DFT results

Heusler Rh2MnGe in Fm-3m by MS2 => net magnetic moment μ 1.25 Bohr magnetons per atom; vs expt.: net moment 1.16 μB/atom
alpha-Sr3(PO4)2 in R-3m by BLYP => enthalpy of formation -2.93 eV/atom; vs expt.: formation enthalpy -980 kcal/mol, or -3.27 eV/atom (298 K)
lacunar spinel GaV4Se8 in F-43m by RPBE => enthalpy of formation -0.67 eV/atom
CsCl-type ErAu by r2SCAN => lattice parameter along the a axis 3.536 Å; vs expt.: a = 3.527 Å (diffraction)
Fe2MnGa in Fm-3m by revTPSS => enthalpy of formation -0.14 eV/atom
monoclinic Li2ZrO3 in C2/c by HSE06 => calculated minimum direct band gap 5.60 eV; vs expt.: smallest direct gap 5.5 eV (powder, UV-vis diffuse reflectance)
platinum diarsenide in Pa-3 by HSE06 => elastic constant C33 350 GPa, elastic constant C44 84.6 GPa, elastic constant C66 84.6 GPa
AlB2-type yttrium diboride by SCAN => lattice parameter along the a axis 3.289 Å, c-axis lattice parameter 3.855 Å; vs expt.: a = 3.298, c = 3.843 Å (hexagonal)
tetragonal Heusler Rh2FeSn by PBE0 => enthalpy of formation -0.68 eV/atom
lithium gallium oxide in Pna2_1 by r2SCAN => optical dielectric constant 3.10; vs expt.: electronic permittivity 2.93 (along b, by spectroscopic ellipsometry)
ErBiW2O9 in Pnma by HSE06 (remark: 4f levels left out) => calculated E_gap 4.23 eV
vanadium(III) oxide chloride in Pmmn, r2SCAN+U+rVV10 relaxed structure by r2SCAN+DMFT on the frontier bands at 600 K, paramagnetic => calculated E_gap 2.60 eV; vs expt.: band gap 2.0 eV (orthorhombic layered oxyhalide (FeOCl type), optical absorption)
disodium peroxide in P-62m by HSEsol => calculated minimum direct band gap 4.50 eV
Bi2I4O13 in P2_12_12_1 by PBE => calculated E_gap 3.20 eV
Rh2TiSn in I4/mmm by HSEsol => enthalpy of formation -1.00 eV/atom
Tl2Hg3Te4 in C2/c by optB88-vdW => average volume per atom 33.6 Å^3/atom; vs expt.: volume 31.42 Å³/atom (293 K, diffraction)
sodium indate in R-3m by r2SCAN0 => average volume per atom 12.1 Å^3/atom
CsYZnSe3 in Cmcm by revPBE => lattice parameter along the a axis 4.232 Å, lattice parameter b 16.682 Å, c-axis lattice parameter 11.148 Å; vs expt.: a = 4.141, b = 15.815, c = 10.928 Å (153 K, diffraction, on the paper's own axes)
trigonal elemental selenium by revPBE+D3 => calculated E_gap 0.35 eV; vs expt.: band gap 1.79 eV (hexagonal (grey, metallic), 300 K)
Ba2B6O9(OH)4 in P2_1 by HSE06+D3 => calculated E_gap 7.37 eV
CsErZnTe3 in Cmcm by rVV10 => lattice parameter along the a axis 4.429 Å, lattice parameter b 16.709 Å, c-axis lattice parameter 11.703 Å; vs expt.: a = 4.36, b = 16.706, c = 11.534 Å (153 K, diffraction, on the paper's own axes)
AlB2-type hafnium diboride in P6/mmm by PBE+D3 => lattice parameter along the a axis 3.122 Å, c-axis lattice parameter 3.455 Å; vs expt.: a = 3.142, c = 3.477 Å (AlB2 type)
C14 CaMg2 by BEEF-vdW => average volume per atom 28.6 Å^3/atom; vs expt.: volume 28.62 Å³/atom (diffraction)
BaIn2O4 in P2_1/c by r2SCAN+D4 => enthalpy of formation -2.20 eV/atom
rock-salt NaBr in Fm-3m by r2SCANh => optical dielectric constant 2.68; vs expt.: electronic permittivity 2.64 (low temperature)
ferroelectric sodium nitrite by PBE0 => lattice parameter along the a axis 3.592 Å, lattice parameter b 5.401 Å, c-axis lattice parameter 5.566 Å; vs expt.: a = 3.502, b = 5.379, c = 5.521 Å (30 K, diffraction, on the paper's own axes)
alpha-cuprous azide by r2SCAN => calculated E_gap 1.40 eV; vs expt.: band gap 4.17 eV
Hg7InS6Cl5 in P-1 by optB88-vdW => enthalpy of formation -0.52 eV/atom
delafossite palladium cobalt oxide in R-3m by rev-vdW-DF2 => B_0 215 GPa; vs expt.: bulk modulus 224 GPa (3-layer polytype, powder, high-pressure XRD to 10 GPa)
orthorhombic CaCl2 in Pnnm by HSE06+D3 => calculated minimum direct band gap 7.04 eV; vs expt.: band gap 10.5 eV (single crystal, XPS and quantum yield)
rutile-type zinc difluoride by r2SCAN+D3 => calculated minimum direct band gap 4.28 eV; vs expt.: band gap 7.0 eV
NbAu2 in P6/mmm by OFR2 => enthalpy of formation -0.19 eV/atom